Computed values

crystal	space group	case	functional	result	expt.
Ti4Pt4SnSi3	I-42m	-	r2SCAN meta-GGA	formation energy from the elements -1.01 eV/atom	-
tetragonal Cu3PtGa4	P4/mmm	on the lattice of Ir3PtGa4	r2SCAN+SOC	computed bandgap 0.00 eV	-
hexagonal ZrAuAl	P6_3/mmc	-	r2SCAN meta-GGA	frequency of the lowest Γ-point optical mode (negative values denote imaginary frequencies) -105.8 cm-1	-
tetragonal Cd3Pt4Al	I4/mmm	-	PET-OMAD-S (machine-learned potential)	C44 65.97 GPa; Poisson's ratio (Voigt–Reuss–Hill average) 0.349; polycrystalline longitudinal elastic wave velocity vl 4.020 km/s; S-wave velocity of the polycrystalline material 1.937 km/s; θD^el 256.9 K	-
trigonal In2NP	P3m1	-	BEEF-vdW	frequency of the lowest Γ-point optical mode (negative values denote imaginary frequencies) 33.75 cm-1	-
monoclinic Ba2Ag2Bi2Se5S	Pm	-	MACE-MPA-0+D3(BJ) (machine-learned potential)	S-wave velocity of the polycrystalline material 1.722 km/s; θD^el 188.5 K	-
RbTaF6	Fm-3m	+2% uniaxial strain along [111]	r2SCAN meta-GGA	E_strain 0.093 meV/atom; uniaxial normal stress (compression negative) 0.059 GPa	-
tetragonal Al2SiS	I-42d	-	PET-MAD-S 1.6 (machine-learned potential)	G_VRH 34.18 GPa; modulus of elasticity (Hill average) 88.42 GPa; C11 97.67 GPa; C12 60.81 GPa; C13 53.83 GPa; C33 110.5 GPa	-
trigonal Y3Sb2Se	P-3m1	-	r2SCAN meta-GGA	formation energy from the elements -1.63 eV/atom	-
hexagonal BiCuO2	P6_3/mmc	-	r2SCAN meta-GGA	density ρ 7.348 g/cc; mean nearest-neighbour (NN) spacing 1.951 angstrom; a-axis length 3.720 angstrom; unit-cell parameter c 11.48 angstrom; average Bi-site bond length (6 nearest neighbors) 2.399 angstrom	-
NbRuCu4	F-43m	-	WC	DOS near EF (about ±0.2 eV) 0.607 states/eV per atom	-
cubic TaNiSi	F-43m	at 10 GPa	MACE-MPA-0 (machine-learned potential)	frequency of the lowest Γ-point optical mode (negative values denote imaginary frequencies) 217.4 cm-1	-
AgAlSiO4	I-4	-	SG4	cell volume per atom 13.3 Å3/atom	-
orthorhombic CdPbGeO4	Pmc2_1	-0.8% biaxial strain in the (100) plane	LAK	computed bandgap 0.00 eV	-
orthorhombic ordered Sc0.5Al0.5N	Pmc2_1	-	GGA-PBEsol	formation energy from the elements -1.60 eV/atom	-
T′-phase La2CuO4	-	+2% biaxial strain in the (110) plane	DFT-LDA	DOS near EF (about ±0.2 eV) 0.151 states/eV per atom; E_strain 10.03 meV/atom; mean biaxial stress (tension positive) 5.669 GPa	-
cubic Cs2NaInH6	Fm-3m	-	PBEsol+D3(BJ)-ATM	frequency of the lowest Γ-point optical mode (negative values denote imaginary frequencies) 80.82 cm-1; ε∞ (isotropic average) 4.261; long-wavelength refractive index n∞ averaged over polarisation directions 2.064; extraordinary minus ordinary refractive index 0.000	-
TiNbSnC	P-3m1	-	DFT-LDA	DOS near EF (about ±0.2 eV) 0.458 states/eV per atom	-
tetragonal RbScF2Br2	P4/mmm	-	r2SCAN+D3(BJ)	ε∞ (isotropic average) 2.847; long-wavelength refractive index n∞ averaged over polarisation directions 1.687; extraordinary minus ordinary refractive index 0.186	-
InSnSb	P63mc	-	GGA-PBEsol	frequency of the lowest Γ-point optical mode (negative values denote imaginary frequencies) 49.85 cm-1	-
tetragonal TiRh2Al3	P4/mmm	-	r2SCAN meta-GGA	a-axis length 2.946 angstrom; unit-cell parameter c 9.808 angstrom; density ρ 6.527 g/cc; mean nearest-neighbour (NN) spacing 2.610 angstrom; shortest center-to-vertex distance in the Ti coordination polyhedron 2.816 angstrom; distance from titanium to the furthest atom in its first coordination sphere 2.946 angstrom	-
trigonal In3PAsSb	P3m1	-	r2SCAN meta-GGA	formation energy from the elements -0.29 eV/atom	-
trigonal ZrSnPtS6	P3m1	-	r2SCAN+D3(BJ)	reciprocal of the direction-averaged inverse hole effective mass 1.395 mₑ	-
scheelite ScVO4	-	+0.75% biaxial strain in the (001) plane	HSE06 hybrid DFT	cell volume per atom 10.5 Å3/atom	unstrained ScVO4 (I41/amd): volume 11.72 Å³/atom (diffraction)
tetragonal PdSi	P4/nmm	-	r2SCAN meta-GGA	DOS near EF (about ±0.2 eV) 0.229 states/eV per atom; average electron speed at the Fermi level 7.401 10⁵ m/s; G_VRH 60.28 GPa; modulus of elasticity (Hill average) 161.1 GPa; C11 184.4 GPa; C12 154.2 GPa	-
trigonal Rh2CuAl3	P3m1	-	PBEsol+DMFT	largest persistent d-electron local moment in the paramagnet 0.089 μB; max. instantaneous d moment 1.216 μB; QP mass enhancement 1.119	-
orthorhombic VWIrPt	Pmmm	-	HSE06 hybrid DFT	compression modulus 327 GPa	-
monoclinic Zn4Al	C2/m	-	r2SCAN meta-GGA	cell volume per atom 14.9 Å3/atom	-
rhombohedral Ge7STe6	R-3m	on the lattice of Sn7STe6	GGA-PBEsol	frequency of the lowest Γ-point optical mode (negative values denote imaginary frequencies) -146.6 cm-1	-
orthorhombic RbNa2AgO2	Pnnm	-	MACE-MPA-0 (machine-learned potential)	formation energy from the elements -1.09 eV/atom	-
rhombohedral Pb4SnTe5	R-3m	-3% biaxial strain in the (0001) plane, other dimensions held	HSEsol	computed Eg^dir 0.715 eV	Pb0.8Sn0.2Te (alloy, Fm-3m): band gap 0.21 eV (300 K, p-type, near-surface region, from extrapolation of capacitance curve, electrolyte capacitance-voltage)
Mo2GeSi3	P4/mmm	-	GGA-PBEsol	compression modulus 209 GPa	-